## lutetium hydride (LuH) (P3̄m1, #164)
DFT-PBEsol results
intrinsic resistivity at 300 K: 20 μΩ·cm

## MgCu2-type Al₂La
DFT-PBEsol results
intrinsic resistivity at 300 K: 49 μΩ·cm

## BaNiSn3 (I4mm)
DFT (r2SCAN) results
intrinsic resistivity at 300 K: 21 μΩ·cm

## strontium iridium arsenide (SrIrAs) (P2₁3, #198)
DFT (r2SCAN) results
intrinsic resistivity at 300 K: 42 μΩ·cm

## Nb₃Re intermetallic (P4/mmm, #123)
DFT-PBEsol results
intrinsic resistivity at 300 K: 5 μΩ·cm

## PtIn2 (Fm-3m)
DFT-PBEsol results
intrinsic resistivity at 300 K: 6 μΩ·cm

## potassium copper selenide (KCu₄Se₃) (P4/mmm, #123)
DFT (r2SCAN) results
intrinsic resistivity at 300 K: 85 μΩ·cm
measured: resistivity = 180 μΩ cm (single crystal, 300 K, dc four-probe)

## HfTiRu₂ intermetallic (Fm3̄m, #225)
DFT-PBEsol results
intrinsic resistivity at 300 K: 9 μΩ·cm